Bi₂Sb₂Se₃Te₃ (Cm, No. 8) by LAK (remark: doubtful: it includes the strain energy of another functional's geometry) -> ΔH_f -0.11 eV atom⁻¹
Hf₄NbTa₅Si₆ (P3, No. 143) by DFT-LDA (remark: doubtful: it includes the strain energy of another functional's geometry) -> ΔH_f -0.65 eV atom⁻¹
LiKF₂ (P4/mmm, No. 123) by DFT (PBEsol) -> ΔH_f -2.73 eV atom⁻¹
PbMgSSe (P6̄m2, No. 187) by PET-OMAD-S (machine-learned potential) (remark: doubtful: it includes the strain energy of another functional's geometry) -> ΔH_f -0.67 eV atom⁻¹
GeBi₂S₂Te₂ (I4̄m2, No. 119) by DFT (PBE) (remark: doubtful: it includes the strain energy of another functional's geometry) -> ΔH_f -0.01 eV atom⁻¹
Hf2Fe3Ge (P63/mmc) by DFT (PBE) -> ΔH_f -0.48 eV atom⁻¹
GeSiO3 (Amm2) by PW91 (remark: doubtful: it includes the strain energy of another functional's geometry) -> ΔH_f -1.85 eV atom⁻¹
Mg₂BiSbN₄ (I4̄m2, No. 119) by DFT (PBE) -> ΔH_f -0.01 eV atom⁻¹
Ca₂BiBr (P6̄m2, No. 187) by DFT-LDA -> ΔH_f -1.37 eV atom⁻¹
LaAu3SiAl (P2/m) by RPBE -> ΔH_f -0.52 eV atom⁻¹
Mg2Sn2SiO8 (C2/m) by MACE-MPA-0 (machine-learned potential) -> ΔH_f -2.22 eV atom⁻¹
In₅SbAs₄ (I4̄m2, No. 119) by vdW-DF -> ΔH_f -0.22 eV atom⁻¹
NaAuH2O2 (Pm) by SCAN (remark: doubtful: it includes the strain energy of another functional's geometry) -> ΔH_f -0.74 eV atom⁻¹
C15 ThIr₂ by r2SCAN+rVV10 -> ΔH_f -0.86 eV atom⁻¹; vs lab value: formation enthalpy = -234 kJ/mol, or -0.808 eV per atom (give or take 0.035, by high-temperature direct synthesis calorimetry)
PtIr₃GeSi₃ (Pm, No. 6) by DFT (PBE) (remark: doubtful: it includes the strain energy of another functional's geometry) -> ΔH_f -0.61 eV atom⁻¹
15R-ZnS by MACE-MPA-0 (machine-learned potential) -> ΔH_f -0.82 eV atom⁻¹; vs lab value: ZnS (phase not stated): formation enthalpy = -205.98 kJ/mol, or -1.0674 eV/atom (298.15 K)